DFT results

ZrSn3S8, sheet, -0.75% uniaxial strain in its plane, at right angles to a shortest lattice vector by DFT (LDA) (remark: doubtful: the differences between the cells may be largely numerical noise or rounding) -> harmonic mean of the directional hole effective masses 0.359 m0
Cd2AgAl (space group F-43m) by DFT-PBE -> E_f 0.1 eV/atom
aluminum thiophosphate (space group P-42c, #112), biaxial ε∥ = +1.6%, (001) plane by DFT-HSE06 -> theoretical band gap Eg 3.5 eV
Pb2HfTiO6 (space group P4mm, #99), +1.5% biaxial strain in (100), no Poisson relaxation by r2SCANh -> theoretical band gap Eg 3.5 eV
aluminum tantalate (space group I-4m2, #119), biaxial ε∥ = -1%, (001) plane by PBE0@PBE -> theoretical direct band gap 5.007 eV
SrGa2As2 (space group P21/c, #14), biaxial ε∥ = -3%, (001) plane by TASK -> electron effective mass 0.34 m0
HfNbO4 (space group R-3m), -1% biaxial strain in the (0001) plane by DFT-PBEsol -> density of states within about 0.2 eV of the Fermi energy 0.903 states/eV per atom, energy relative to the unstrained structure 1.409 meV atom⁻¹, avg. in-plane stress (+ = tension) -2.832 GPa
Co2PdPtNi2 (space group P3m1, #156), [0001] axis strained uniaxially by -1.6% by DFT-PBEsol -> net magnetization 0.9 Bohr magnetons per atom
tetragonal zirconia, under 2 GPa pressure by HSE06@PBE -> theoretical direct band gap 6.157 eV [experimental value: ZrO2 (tetragonal, P42/nmc): smallest direct gap 5.87 eV (film, nanostructure, 5 nm layers in Al2O3 nanolaminate, Al2O3 absorption subtracted, optical transmission and reflection)]
NbW3S2Se6 (space group P3m1, #156), biaxial ε∥ = +1.2%, (0001) plane by r2SCAN+D3(BJ) -> V/N 21 Å3/atom
Cd5Zn5S2Se8 (space group Cm, #8) by Stillinger-Weber (force field) -> lowest zone-center optical phonon frequency (negative if imaginary) 42.26 1/cm
wurtzite ZnS (space group P63mc), started as wurtzite by DFT-PBE (remark: without LO-TO splitting) -> top zone-centre optical mode 322 1/cm [experimental value: ZnS (F-43m): highest zone-centre phonon 277 cm⁻¹ (Raman scattering at room temperature)]